LDA gives Pb2TiSnO6 in P4/mmm a volume of 12 Å³ per atom.
PBE gives WSi3C4 in #156 (biaxially strained by +0.75% in the (0001) plane) a volume of 11 Å³ per atom.
PBE predicts that TaNbV2N4 in Pm has a volume of 10 Å³ per atom.
PBE gives cubic CsSnBr3 a volume of 41 Å³ per atom.
CHGNet 0.3.0 (machine-learned potential) predicts that B27 FeB (+2.25% uniaxial deformation along [010]) has a volume of 8 Å³ per atom. When unstrained FeB (Pnma) is measured, the volume is 8.23 Å³/atom (300 K, diffraction).
PBE predicts that Na3H6TaO7 in #146 has a volume of 10 Å³ per atom.
PBEsol predicts that Ru3NiSi8 in #65 (at 5 GPa) has a volume of 14 Å³ per atom.
PET-MAD-S 1.6 (machine-learned potential) predicts that CaGa2 in P63/mmc (at 0.5 GPa) has a volume of 21 Å³ per atom.
PBEsol predicts that ZnSiO3 in #8 (biaxially strained by -1% in the (001) plane) has a volume of 10 Å³ per atom. In experiments on unstrained ZnSiO3 (C2/c), the volume is 11.05 Å³/atom (diffraction).
PBE+U gives Ag2NiSiO4 in #7 a volume of 13 Å³ per atom.
MACE-MPA-0 (machine-learned potential) predicts that Sc2TaNbO8 in #1 has a volume of 12 Å³ per atom.
PBEsol gives SrTiO3 in Amm2 a volume of 12 Å³ per atom. In the lab, SrTiO3 (Pm-3m) shows a volume of 11.91 Å³/atom (diffraction).
SevenNet-l3i5 (machine-learned potential) gives In3PAsSb in #8 (biaxially strained by -1.2% in the (100) plane) a volume of 30 Å³ per atom.
PBEsol gives LuPt2Si2 in #139 a volume of 16 Å³ per atom. When it is measured, the volume is 16.67 Å³/atom (diffraction).
PET-OMat-S (machine-learned potential) predicts that Cs2BaSnI6 in #83 has a volume of 54 Å³ per atom.
PBE+D4 gives CdS in P-6m2 a volume of 21 Å³ per atom. Experimentally, CdS (F-43m) has a volume of 24.81 Å³/atom (diffraction).
PBEsol gives BaTiO3 in #20 (biaxially strained by +1.6% in the (001) plane) a volume of 13 Å³ per atom. When unstrained BaTiO3 (R3m) is measured, the volume is 12.84 Å³/atom (diffraction).
PW91 predicts that Au5Sn in #155 has a volume of 19 Å³ per atom. When it is measured, the volume is 17.88 Å³/atom (diffraction).
SevenNet-l3i5+D3(BJ) (machine-learned potential) gives LaAlO3 in #140 a volume of 11 Å³ per atom. As measured, LaAlO3 (Pm-3m) has a volume of 11.11 Å³/atom (diffraction).
LDA predicts that CdSnSe2 in #187 has a volume of 32 Å³ per atom.
PET-MAD-S 1.6 (machine-learned potential) gives SiC in P3m1 (at 4.5 GPa) a volume of 10 Å³ per atom. When SiC (R3m) at ambient pressure is measured, the volume is 10.33 Å³/atom (diffraction).
PBEsol predicts that KCu3MnS4 in P-43m (+1.5% biaxial strain in the (001) plane) has a volume of 21 Å³ per atom.
PBE+U gives Ba4MnO5 in I4/m a volume of 19 Å³ per atom.
LAK gives InTe in #225 (at 2 GPa) a volume of 31 Å³ per atom. In the lab, InTe (Fm-3m) at ambient pressure shows a volume of 29.22 Å³/atom (diffraction).